When RuIrGeSi in P4mm (ε_biax = -1% in the (001) plane) is calculated with r²SCAN, the atomic volume is 13.3 Å3/atom. When CuAg2TeS3I in Cm is calculated with GGA-PBE, the lattice constant a is 8.990 angstrom, the b-axis length is 7.619 angstrom, the c is 5.945 angstrom, the density is 5.155 g/cm^3, the mean NN distance is 2.445 angstrom and the ∠(a, c) of the conventional cell is 94.62 deg. When zirconium chloride in P2/c (pressurized to 1.5 GPa) is calculated with DFT-LDA, the theoretical smallest direct gap is 3.260 eV. We ran GGA-PBEsol on CaAl2ZrO6 in R32 and found that its lattice constant a is 5.208 angstrom, its c is 12.52 angstrom, its density is 4.763 g/cm^3, its mean NN distance is 1.932 angstrom, its shortest Al–neighbor distance in the first coordination shell is 1.852 angstrom and its longest Al–neighbour distance in the first coordination sphere is 1.927 angstrom. When cubic germanium(II) telluride is calculated with GGA-PBEsol, the atomic volume is 25.7 Å3/atom. Experiment gives it a volume of 26.81 Å³/atom (diffraction). We ran DFT-LDA on 4H-carborundum and found that its atomic volume is 10.1 Å3/atom. Experimentally, SiC (24-layer polytype, R3m) has a volume of 10.37 Å³/atom (diffraction). We ran DFT-LDA on RbVFeO6 in Imma and found that its max. atomic spin moment ms is 1.632 μB. We ran DFT-LDA on Y2Ge2O5 in P-3m1 and found that its effective mass of electrons is 0.41 m_0. We ran PET-OMat-S (machine-learned potential) on LiSnTeSe in R3m and found that its C44 is 19.39 GPa, its VRH Poisson's ratio is 0.258, its polycrystalline longitudinal sound velocity is 3.298 km s⁻¹, its vt (polycrystal) is 1.883 km s⁻¹ and its elastic Debye temperature θD is 211.9 K. When K2CuSb in Cmcm (-1% biaxial strain in the (001) plane) is calculated with r²SCAN, the longest Sb–neighbour distance in the first coordination sphere is 2.497 angstrom and the strain component in the direction normal to (001) is 0.940 %. We ran WC on Sn2Si2Ge3C in Fmm2 (remark: doubtful: it includes the strain energy of another functional's geometry) and found that its formation energy from the elements is 0.24 eV atom⁻¹. When NbW2Mo2 in Fmm2 (ε_biax = +0.75% in the (001) plane) is calculated with MACE-MPA-0 (machine-learned potential), the atomic volume is 16.4 Å3/atom. When Ti3Hf2C2N3 in Cm (-1.5% biaxial strain in the (010) plane) is calculated with SevenNet-0 (machine-learned potential), the energy difference ΔE with respect to the unstrained lattice is 6.826 meV atom⁻¹ and the average of the two in-plane principal stresses (tension taken as positive) is -6.925 GPa. We ran revTPSS on In2PAs in P-4m2 (remark: doubtful: the gap is so narrow that the bands may be inverted) and found that its hole effective mass mh* harmonically averaged over directions is 0.058 m_0. We ran SCAN on La2ScAlO6 in R-3 (ε_biax = -0.8% in the (0001) plane) and found that its effective mass of electrons is 1.58 m_0. We ran LAK on TaTi3Si4 in Pmmm and found that its density of states N(E) averaged over approximately EF ± 0.2 eV is 0.528 states/eV per atom.